DFT results

Li7TaO6 in R3, Ni substituting for Li (site 3 of 3), 7.14% Ni doping by HSEsol (remark: doubtful) -> theoretical width of the largest electronic gap close to EF 3.440 eV
Nb2W2SSe7 in P3m1, neutral Nb monovacancy (site 1 of 2), 48 atoms/cell by PBE+D3(BJ) -> density of electronic states g(E) within roughly 0.4 eV on either side of the Fermi level 0.323 states/eV per atom
ordered ZnS0.5Se0.5 in R3m, neutral Se monovacancy, 28 atoms/cell by PBE0@PBE -> theoretical width of the largest electronic gap close to EF 3.737 eV, theoretical gap between the highest occupied and lowest unoccupied levels 3.737 eV
Ti2NO in R-3m by DFT (PBEsol) -> volume per atom 10 Å³/atom
rocksalt tantalum carbide(0 0 1) slab in Fm-3m, film thickness 9.0 Å by DFT (PBE) -> mean nearest-neighbour (NN) spacing 2.142 Å, slab thickness d between the centres of the outermost atoms 6.826 Å, minimum atomic pair distance r_min 2.051 Å
zirconium tribromide in P6_3/mcm, Hf substituting for Zr, substitution level 1/6 by PBE+D3(BJ) -> lattice parameter along the a axis 6.725 Å, unit-cell parameter c 6.176 Å, average of the 6 shortest interatomic distances from the doping site 2.663 Å, per-atom volume change ΔV/V0 -0.186 %
ordered Sc0.8Al0.2N(1 0 0) slab in C2/m, film thickness 18.2 Å by DFT-LDA -> E_vac − EF 3.4 eV
4H-silicon carbide by PBE+D3 -> theoretical width of the largest electronic gap close to EF 2.310 eV, theoretical gap between the highest occupied and lowest unoccupied levels 2.310 eV; vs observed: band gap = 3.2 eV (4H, scanning tunnelling spectroscopy)
CuZnAl4 in I422, Li substituting for Cu, 1 in 4 by DFT (PBE) -> density of electronic states g(E) within roughly 0.4 eV on either side of the Fermi level 0.278 states/eV per atom
pentatitanium trisilicide in P6_3/mcm, Ge substituting for Si, 16.7% Ge doping by DFT (PBEsol) -> density of electronic states g(E) within roughly 0.4 eV on either side of the Fermi level 0.693 states/eV per atom
ordered In0.5Al0.5P in P-4m2, neutral In on the P site, 32 atoms per supercell, pure elements as reference by DFT (PBEsol) -> formation energy 3.4 eV
In3Ga2Al3N8 in P3m1, Si substituting for Ga (site 2 of 2), substitution level 1/6 by r2SCAN meta-GGA -> substitution energy -0.2 eV
MnP-type iridium monosilicide by DFT (PBE) -> density of electronic states g(E) within roughly 0.2 eV on either side of the Fermi level 0.401 states/eV per atom
GeSb2Te4 in R3m, sheet, 2 layers by rev-vdW-DF2 -> cleavage energy 0.4 J m⁻²
Cu2Sb-type manganese aluminum germanide in P4/nmm, neutral Ge monovacancy, 24 atoms/cell by DFT-LDA -> density of electronic states g(E) within roughly 0.4 eV on either side of the Fermi level 0.596 states/eV per atom, spin polarisation near the Fermi level -32.57 %, net spin magnetic moment per cell 15.07 μ_B, largest single-site spin moment (m_max) 1.878 μ_B
Ta2WMoAl12 in Pmmm, neutral Al monovacancy (site 2 of 6), 32 atoms/cell by DFT (PBE) (remark: doubtful) -> density of electronic states g(E) within roughly 0.4 eV on either side of the Fermi level 0.292 states/eV per atom